{"formula": "KPN5O2", "sg": "P2_1/c", "xc": "hybrid DFT (HSE06)", "calculated Eg [eV]": 0.00}
{"formula": "Ba2In2O5", "sg": "Ima2", "case": "+2% uniaxial strain along [010], other dimensions held", "xc": "hybrid DFT (HSE06)", "calculated Eg [eV]": 2.15, "experiment": "Ba2In2O5 (Ima2): optical gap = 2.94 eV (at an unstated temperature, by diffuse reflectance spectroscopy, on a polycrystal)"}
{"formula": "NaTbO2", "sg": "R-3m", "xc": "hybrid DFT (HSE06)", "calculated Eg [eV]": 4.54}
{"formula": "ordered GeS0.5Se0.5", "sg": "Pmn2_1", "case": "+1.6% biaxial strain in the (010) plane, other dimensions held", "xc": "HSE06@PBE", "calculated Eg [eV]": 1.65, "experiment": "unstrained GeS0.5Se0.5 (alloy, Pnma): band gap = 1.38 eV (polarised absorption and photoreflectance)"}
{"formula": "C22H14N2O2S", "sg": "C2/c", "xc": "DFT (LDA)", "calculated Eg [eV]": 1.63}
{"formula": "SeOI2", "sg": "P2_1/m", "case": "on the lattice of SOI2", "xc": "HSEsol", "calculated Eg [eV]": 1.74}
{"formula": "C2F4", "sg": "P21/c", "case": "at 6 GPa", "xc": "r2SCAN+D3(BJ)", "calculated Eg [eV]": 5.60}
{"formula": "InGa3AsBi3", "sg": "Amm2", "xc": "DFT (LDA)", "calculated Eg [eV]": 0.00}
{"formula": "NiSiP2", "sg": "P-4m2", "xc": "PBEsol+DMFT", "calculated Eg [eV]": 0.00}
{"formula": "Y3In3Se2S4", "sg": "P1", "xc": "evGW0@r2SCAN", "calculated Eg [eV]": 1.38}
{"formula": "orthorhombic KCNS", "case": "+1% uniaxial strain along [100]", "xc": "SCAN", "calculated Eg [eV]": 4.44}
{"formula": "C6H8B2O4", "sg": "P-1", "xc": "DFT (LDA)", "calculated Eg [eV]": 3.12}
{"formula": "Ti3GaN2", "sg": "P6_3/mmc", "case": "at 10 GPa", "xc": "hybrid DFT (HSE06)", "calculated Eg [eV]": 0.00}
{"formula": "AgCu2Al", "sg": "Pm", "case": "-1.2% uniaxial strain along [010]", "xc": "DFT-PBEsol", "calculated Eg [eV]": 0.00}
{"formula": "Mg2Ge5ZnO8", "sg": "P4mm", "xc": "hybrid DFT (HSE06)", "calculated Eg [eV]": 1.30}
{"formula": "TiV3SSe7", "sg": "Pm", "case": "on the lattice of TiMo3SSe7", "xc": "OFR2", "calculated Eg [eV]": 0.00}
{"formula": "FeAl", "sg": "Pm-3m", "case": "+1% uniaxial strain along [110]", "xc": "DFT (r2SCAN)", "calculated Eg [eV]": 0.00, "experiment": "unstrained FeAl (Pm-3m): band gap = 0 eV (metallic, no gap)"}
{"formula": "BaGe (barium monogermanide)", "sg": "P-1", "xc": "DFT-PBEsol", "calculated Eg [eV]": 0.00}
{"formula": "In5N2Sb3", "sg": "Imm2", "case": "+1.6% uniaxial strain along [010]", "xc": "MS1", "calculated Eg [eV]": 0.00}
{"formula": "Ag7Cu", "sg": "Cmmm", "xc": "hybrid DFT (HSE06)", "calculated Eg [eV]": 0.00}
{"formula": "Pt2Pb3", "sg": "P-3m1", "xc": "HSE12s", "calculated Eg [eV]": 0.00}
{"formula": "PF3 (trifluorophosphine)", "sg": "Ama2", "case": "-1.5% biaxial strain in the (100) plane", "xc": "GW (G₀W₀@r2SCAN)", "calculated Eg [eV]": 10.20}
{"formula": "ZnS (zinc sulphide)", "sg": "P3m1", "case": "-2% biaxial strain in the (10-10) plane", "xc": "GW (G₀W₀@r2SCAN)", "remark": "doubtful: the k-mesh, or the interpolation on it, may be too coarse", "calculated Eg [eV]": 3.58, "experiment": "unstrained ZnS (zinc blende, F-43m): band gap = 3.68 eV (direct, bulk)"}
{"formula": "PbHg2ZnTe4", "sg": "R3m", "xc": "DFT-PBEsol", "calculated Eg [eV]": 0.24}
{"formula": "BaB2O3F2", "sg": "P31m", "case": "on the lattice of PbB2O3F2", "xc": "r2SCAN+rVV10", "calculated Eg [eV]": 8.45}
{"formula": "Ge13SiC2", "sg": "Cm", "case": "-1% uniaxial strain along [001]", "xc": "HISS", "calculated Eg [eV]": 0.00}
{"formula": "Ni3GeSe4", "sg": "Pmm2", "xc": "hybrid DFT (HSE06)", "calculated Eg [eV]": 0.00}
{"formula": "TiCoBi", "sg": "F-43m", "xc": "PBE0", "calculated Eg [eV]": 1.97}
{"formula": "In2Al6Sb5As3", "sg": "P3m1", "case": "-1.5% biaxial strain in the (0001) plane", "xc": "DFT (LDA)", "calculated Eg [eV]": 0.00}
{"formula": "Ti9Zn3CN2", "sg": "P-3m1", "xc": "HISS", "calculated Eg [eV]": 0.00}
{"formula": "InAl2P3", "sg": "C2/m", "case": "at 1.5 GPa", "xc": "DFT (r2SCAN)", "calculated Eg [eV]": 0.76}
{"formula": "InSe (indium monoselenide)", "sg": "C2/m", "case": "-1.5% biaxial strain in the (100) plane", "xc": "TASK", "calculated Eg [eV]": 2.12, "experiment": "unstrained InSe (phase not stated): band gap = 1.26 eV (bulk)"}